Calculated properties

- SnGeSi10 (Cm): PBE0 calculated widest DOS gap near the Fermi level EF 1.915 eV, calculated gap between the highest occupied and lowest unoccupied levels 1.915 eV
- Ge1 N4 Si2 (P2₁/m, #11), O incorporated on the N sublattice (site 2 of 4), sublattice concentration 1/16: r²SCAN calculated widest DOS gap near the Fermi level EF 3.654 eV, calculated gap between the highest occupied and lowest unoccupied levels 0.000 eV
- InGa3N4 (Pm): GGA-PBEsol calculated widest DOS gap near the Fermi level EF 0.958 eV, calculated gap between the highest occupied and lowest unoccupied levels 0.958 eV [experiment: In0.25Ga0.75N (alloy, wurtzite, P63mc): band gap 2.71 eV (film, spectroscopic ellipsometry)]
- Al2 Br1 Cl1 Se2 (Pmm2, #25), neutral interstitial Li atom, biaxially strained by -1.2% in the (001) plane (ordered-cell indices), supercell of 24 atoms: r²SCAN+D3(BJ) calculated widest DOS gap near the Fermi level EF 1.346 eV, calculated gap between the highest occupied and lowest unoccupied levels 0.000 eV